Simulation summary

formula & symmetry & system & experiment & method & remark & result \\
\hline
NaRhGe$_3$ & #107 & - & - & LAK & doubtful: it includes the strain energy of another functional's geometry & formation energy from the elements -0.1 eV/atom \\
AuVF$_4$ & #59 & - & - & PBE+U & - & maximum site-projected spin moment 1.890 μ_B \\
rock-salt RbH & Fm-3m & - & optical gap 4.91 eV (at an unstated temperature, by optical transmission) & LDA & - & calculated minimum direct energy gap 2.497 eV \\
NiPdGe$_2$ & #31 & -4.5% biaxial (001) strain at constant perpendicular cell length & - & r2SCAN & - & mean NN distance 2.357 Å; distance from nickel to the closest atom in its first coordination shell 2.368 Å; longest Ni–X distance (X = first-shell neighbor) 2.835 Å \\
SnGe$_3$Si$_8$ & #156 & +2.4% biaxial (0001) strain at constant perpendicular cell length & - & GFN1-xTB (tight binding) & - & calculated bandgap energy 0.0 eV \\
ordered Sn$_{0.5}$Ge$_{0.5}$S & #11 & - & - & SCAN & doubtful & electron band mass 0.24 m_0 \\
ordered Sn$_{0.5}$Ge$_{0.5}$O$_2$ & #119 & -1.2% axial strain in the [001] direction & - & PBE & - & calculated minimum direct energy gap 1.637 eV \\
MoS$_2$ & - & two-dimensional crystal, in-plane ε$_{xx}$ = ε$_{yy}$ = +1.2% & - & non-SCC DFTB+LJ (tight binding) & - & calculated minimum direct energy gap 1.481 eV \\
Cr$_3$Te & #225 & - & - & r2SCAN & doubtful: it includes the strain energy of another functional's geometry & formation energy from the elements 0.7 eV/atom \\
Ga$_4$C & #166 & (0001) biaxial strain, ε = +1% & - & r2SCAN & - & out-of-plane strain ε$_⊥$ for the (0001) orientation -0.462 % \\
Ti4CoNiCu2 & P4mm & +3.6% biaxial strain in the (110) plane, other dimensions held & - & r2SCAN & - & electronic DOS in a window of about ±0.2 eV centered on the Fermi energy 0.798 states/eV per atom; spin polarization near E$_F$ -15.90 %; maximum site-projected spin moment 1.627 μ_B \\
Nb6WC2N5 & P3m1 & - & - & PBE & - & electronic DOS in a window of about ±0.4 eV centered on the Fermi energy 0.290 states/eV per atom \\
ordered Hg$_{0.5}$Zn$_{0.5}$S$_{0.75}$Se$_{0.25}$ & #156 & - & - & RPBE & - & lowest ω$_{opt}$(Γ) (< 0 if imaginary) 16.30 1/cm \\
HfGe$_2$SiO$_8$ & #47 & - & - & SevenNet-l3i5 (machine-learned potential) & - & V/N 10 Å³ per atom \\
Fe$_3$Co$_2$Ni & #123 & - & - & PBE & - & formation energy from the elements 0.0 eV/atom \\
ordered W$_{0.75}$Mo$_{0.25}$Se$_{1.5}$Te$_{0.5}$ & #156 & +1.5% biaxial (0001) strain at constant perpendicular cell length & - & GLLB-SC & - & directionally averaged hole effective mass (harmonic mean) 0.929 m_0 \\
zincblende InP & - & - & highest zone-centre phonon 306.9 cm⁻¹ (zinc blende (B3), confocal micro-Raman) & PBEsol & without LO-TO splitting & highest-frequency Γ mode without LO–TO splitting 296 1/cm \\
MnS & R-3m & -1.2% biaxial strain in the (0001) plane & unstrained MnS (F-43m): volume 21.95 Å³/atom (diffraction) & PBEsol & - & V/N 16 Å³ per atom \\
NaBaHfBiO$_6$ & #216 & -2.25% [110] uniaxial strain, lateral dimensions fixed & - & PBE & - & calculated bandgap energy 1.4 eV \\
ordered Hf$_{0.5}$Ti$_{0.5}$Ge & #38 & (001) biaxial strain, ε = +2% & - & PBE & - & electronic DOS in a window of about ±0.2 eV centered on the Fermi energy 0.529 states/eV per atom; elastic strain energy 10.30 meV/atom; average in-plane stress (σ$_{xx}$ + σ$_{yy}$)/2 (tensile > 0) 4.227 GPa \\
ordered Sr$_{0.5}$Ca$_{0.5}$SnO$_3$ & #123 & - & - & PBEsol & - & calculated minimum direct energy gap 2.442 eV \\
CePd2Si2 & I4/mmm & (001) in-plane biaxial strain of -0.8% & - & PET-OMat-S (machine-learned potential) & - & V/N 18 Å³ per atom \\
ordered Ga$_{0.75}$Al$_{0.25}$As & #115 & (001) biaxial strain, ε = -1% & - & GFN1-xTB (tight binding) & - & V/N 23 Å³ per atom \\
ordered Ga$_{1.5}$Al$_{0.5}$NAs & #35 & - & - & SCAN & - & calculated bandgap energy 0.0 eV \\
Ru2SbS & Pmm2 & - & - & LDA & - & mass density 9.274 g cm⁻³; mean NN distance 2.420 Å; a-axis length 2.928 Å; unit-cell edge length b 3.616 Å; c 6.021 Å; mean Sb-site bond distance (CN = 6) 2.734 Å \\
Zr3PtS8 & R-3m & - & - & GFN1-xTB (tight binding) & - & electron band mass 0.80 m_0 \\
14H-SiC & - & +1.6% axial strain in the [11$\bar{2}$0] direction & unstrained SiC (phase not stated): band gap 2.86 eV (single crystal, 300 K, optical absorption) & r2SCAN & - & calculated bandgap energy 2.0 eV \\
TaAl$_2$ & #225 & - & - & PBE & - & electronic DOS in a window of about ±0.2 eV centered on the Fermi energy 1.071 states/eV per atom; mean Fermi velocity ⟨v$_F$⟩ 3.583 10⁵ m/s \\
InGaCuO4 & R3m & - & - & PBEsol & - & mass density 6.424 g cm⁻³; mean NN distance 1.971 Å; a-axis length 3.375 Å; c 24.54 Å; mean Cu-site bond distance (CN = 4) 1.970 Å \\
MgSnO2 & P4mm & - & - & LDA & - & formation energy from the elements -2.0 eV/atom \\
WTiO$_4$ & #30 & -0.8% axial strain in the [100] direction & - & PBEsol & - & V/N 11 Å³ per atom \\
ordered InTe$_{0.5}$Se$_{0.5}$ & - & two-dimensional crystal & - & PBE & doubtful & E$_{vac}$ − E$_{VBM}$ 5.4 eV \\